Calculated properties

[DFT-r2SCAN] Al2CoO8Te (Cmmm): mean atomic volume = 9 A^3/atom
[DFT-PBEsol] Ga5Zr3 (Pmmm): mean atomic volume = 18 A^3/atom
[DFT-PBEsol] orthorhombic palladium monosilicide, external pressure of 4.5 GPa: mean atomic volume = 14 A^3/atom [lab value: PdSi (Pnma) at ambient pressure: volume 14.51 Å³/atom (diffraction)]
[DFT-PBEsol] bismuth(III) telluride (R-3m): mean atomic volume = 32 A^3/atom [lab value: volume 33.87 Å³/atom (diffraction)]
[SevenNet-l3i5+D3(BJ) (machine-learned potential)] Cd3F6S2Si (P-3m1): mean atomic volume = 17 A^3/atom
[MACE-MPA-0 (machine-learned potential)] Ca2LaYGa4Si4 (C2/m): mean atomic volume = 22 A^3/atom
[DFT-PBEsol] Co2PtAl4 (C2/m), R-3m order with 100% unlike pairs: mean atomic volume = 13 A^3/atom
[DFT-PBEsol] SrFeAlSe4 (P4/nbm), at 2 GPa: mean atomic volume = 24 A^3/atom